Crystal & Space group & Case & Functional & Result & observed \\
\hline
Bi$_2$Sb$_4$Se$_3$Te$_6$ & - & two-dimensional crystal & PBE & lattice constant a 4.256 Å; lattice constant b 22.16 Å; mean distance to the nearest neighbour 3.005 Å; height between the outermost atoms 7.235 Å; shortest distance from Se to its first shell of neighbours 3.044 Å; longest distance from Se to its first shell of neighbours 3.090 Å & - \\
TaNb2CN2 & C2 & +2.4% biaxial strain in the (100) plane & LDA & lattice constant a 6.315 Å; lattice constant b 5.227 Å; lattice constant c 4.193 Å; density 10.21 g/cm³; mean distance to the nearest neighbour 2.195 Å; shortest distance from N to its first shell of neighbours 2.189 Å & - \\
CsRb4Fe3O6 & I-42d & - & PBE+U & lattice constant a 8.828 Å; lattice constant c 15.34 Å & - \\
Sc$_2$YLaO$_6$ & P$\bar{3}$m1, no. 164 & ε$_{biax}$ = +0.75% in the (0001) plane & LDA & lattice constant a 3.639 Å; lattice constant c 11.94 Å; density 5.015 g/cm³; mean distance to the nearest neighbour 2.079 Å; shortest distance from O to its first shell of neighbours 1.978 Å; longest distance from O to its first shell of neighbours 2.101 Å & - \\
Sn2SeTe & R-3m & +4.5% uniaxial strain along [1-100] & PBE & lattice constant a 4.550 Å; lattice constant c 42.33 Å; density 5.994 g/cm³; mean distance to the nearest neighbour 3.099 Å; shortest distance from Sn to its first shell of neighbours 3.039 Å; longest distance from Sn to its first shell of neighbours 3.219 Å & - \\
TiZrSr$_2$O$_6$ & P4/mmm, no. 123 & - & PBE & lattice constant a 4.079 Å; lattice constant c 8.088 Å; density 5.063 g/cm³; mean distance to the nearest neighbour 2.157 Å & - \\
MoWTe$_4$ & - & two-dimensional crystal, uniaxially strained by +6% along a shortest lattice vector & PBE & lattice constant a 3.760 Å; lattice constant b 6.054 Å; mean distance to the nearest neighbour 2.717 Å; height between the outermost atoms 3.555 Å; shortest distance from Te to its first shell of neighbours 2.716 Å; longest distance from Te to its first shell of neighbours 2.765 Å & - \\
Sn$_2$CdMgO$_6$ & R3, no. 146 & at 3 GPa & PBE & lattice constant a 5.427 Å; lattice constant c 14.47 Å; density 6.345 g/cm³; mean distance to the nearest neighbour 2.081 Å; shortest distance from O to its first shell of neighbours 2.058 Å; longest distance from O to its first shell of neighbours 2.215 Å & - \\
NaGaSi2O6 & C2/c & +2.25% uniaxial strain along [100] & PBE & lattice constant a 9.946 Å; lattice constant b 8.787 Å; lattice constant c 5.357 Å; density 3.674 g/cm³; mean distance to the nearest neighbour 1.744 Å; shortest distance from Na to its first shell of neighbours 2.411 Å & NaGaSi2O6 (clinopyroxene (beta, low-density form), C2/c): a = 9.553, b = 8.698, c = 5.268 Å (single crystal, 295 K, single-crystal XRD, on the paper's own axes) \\
ZrFe$_2$PbO$_6$ & R3, no. 146 & - & PBE & lattice constant a 5.456 Å; lattice constant c 14.30 Å; density 6.840 g/cm³; mean distance to the nearest neighbour 2.029 Å; shortest distance from Fe to its first shell of neighbours 1.932 Å; longest distance from Fe to its first shell of neighbours 2.156 Å & - \\
Bi4PO4I & C2/m & -1% biaxial strain in the (010) plane & PBEsol & lattice constant a 12.57 Å; lattice constant b 3.883 Å; lattice constant c 8.071 Å; density 9.243 g/cm³; mean distance to the nearest neighbour 2.415 Å; shortest distance from Bi to its first shell of neighbours 2.209 Å & - \\
ZrTiNiSi3 & Amm2 & - & PBEsol & lattice constant a 3.595 Å; lattice constant b 3.719 Å; lattice constant c 13.27 Å; density 5.281 g/cm³; mean distance to the nearest neighbour 2.528 Å & - \\
Gd$_3$KF$_{10}$ & Fm$\bar{3}$m, no. 225 & - & PBE+U & lattice constant a 11.90 Å & - \\
SnCd$_5$ & R32, no. 155 & ε$_{biax}$ = -1% in the (0001) plane & PBEsol & lattice constant a 5.240 Å; lattice constant c 16.39 Å; density 8.703 g/cm³; mean distance to the nearest neighbour 3.010 Å; shortest distance from Sn to its first shell of neighbours 3.026 Å; longest distance from Sn to its first shell of neighbours 3.247 Å & - \\
NaPSeTe & P3m1, no. 156 & at 4.5 GPa & PBEsol & lattice constant a 4.292 Å; lattice constant c 6.868 Å; density 3.949 g/cm³; mean distance to the nearest neighbour 2.486 Å; shortest distance from Te to its first shell of neighbours 2.369 Å; longest distance from Te to its first shell of neighbours 2.369 Å & - \\
TiZrSiGe & Pmmm, no. 47 & +1% uniaxial deformation along [001] & r2SCAN & lattice constant a 3.777 Å; lattice constant b 3.802 Å; lattice constant c 4.794 Å; density 5.784 g/cm³; mean distance to the nearest neighbour 2.679 Å; shortest distance from Ti to its first shell of neighbours 2.679 Å & - \\